## C3NH5I, two-dimensional (2D) nanosheet, keeping the C3NH5Br lattice
HSE06 results
ionisation energy: 7.10 eV

## AgTlMnTe2 (silver thallium manganese telluride) (#22)
r2SCAN results
hole effective mass m_h* harmonically averaged over directions: 0.495 m_0
highest spin magnetic moment among all atomic sites: 4.276 μB

## sulvanite-type Cu3NbTe4
HSE06 results
calculated E_g: 1.48 eV

## BiTe (bismuth monotelluride) (#194)
PBEsol results
formation energy: -0.06 eV atom⁻¹
experiment: BiTe (P-3m1): formation enthalpy = -34 kJ/mol (298 K, EMF of concentration cells)

## Ru (elemental ruthenium), shear strain of +3.38% between the [1-100] and [0001] directions
BEEF-vdW results
density of states N(E) averaged over approximately E_F ± 0.2 eV: 0.893 states/eV per atom
Fermi-surface average of v_F: 6.008 10⁵ m/s
strain energy: 8.988 meV atom⁻¹
shear component of the stress tensor: 6.070 GPa

## LaBr3 (lanthanum tribromide) (#148)
LDA results
c13: 2.49 GPa
c33: 14.71 GPa
c44: 3.11 GPa
Voigt-Reuss-Hill Poisson ratio ν_VRH: 0.379

## CsInTe2 (cesium indium telluride) (#40)
TASK results
hole effective mass m_h* harmonically averaged over directions: 0.754 m_0

## Ti-Nb-Rh-Tl compound TiNbRh6Tl4 (#65)
r2SCAN+SOC results
remark: doubtful: it includes the strain energy of another functional's geometry
formation energy: -0.21 eV atom⁻¹

## Ge3Bi2Te6 (#160), under 6 GPa
r2SCAN+rVV10 results
unit cell dimension a: 4.090 angstrom
lattice constant c: 61.29 angstrom
volumetric mass density: 7.863 g/cm3
average nearest-neighbor distance: 2.882 angstrom
min. Ge–1NN distance: 2.746 angstrom
distance from germanium to the furthest atom in its first coordination sphere: 2.764 angstrom
experiment: Ge3Bi2Te6 (R3m) at ambient pressure: density = 7.15 g/cm³ (directly measured density); Ge3Bi2Te6 (R3m) at ambient pressure: a = 4.21, c = 61 Å (diffraction)

## Cs2La2TeSe3 (P3m1), +3% biaxial strain in the (11-20) plane
SevenNet-0+D3(BJ) (machine-learned potential) results
strain energy: 9.801 meV atom⁻¹
mean biaxial stress (tension positive): 1.405 GPa

## CrPt6Au (P4/mmm), spins ferromagnetic
WC results
remark: doubtful: it includes the strain energy of another functional's geometry
formation energy: -0.11 eV atom⁻¹

## Li-Mg-Pt-Pb compound LiMgPtPb (#216)
PBEsol results
lowest zone-center optical phonon frequency (negative if imaginary): 98.05 cm^-1

## VNi3Se4 (P-42m), +1% biaxial strain in the (001) plane
PBEsol results
atomic volume: 18.5 Å³ per atom

## CuC2N3 (copper(I) dicyanamide) (#63), ε_[001] = -1%, uniaxial
HSE06+D3 results
atomic volume: 14.7 Å³ per atom

## CBrN (#59), (010)-plane biaxial strain: +1.6%
optB88-vdW results
calculated E_g: 4.94 eV

## Cu-In-Sn compound Cu2In3Sn2 (#12)
PBEsol results
density of states N(E) averaged over approximately E_F ± 0.2 eV: 0.418 states/eV per atom
G_VRH: 12.50 GPa
Hill-averaged Young's modulus: 35.21 GPa
Voigt-Reuss-Hill Poisson ratio ν_VRH: 0.408
polycrystalline longitudinal elastic wave velocity v_l: 3.187 km/s
transverse wave speed c_T in a polycrystalline solid: 1.255 km/s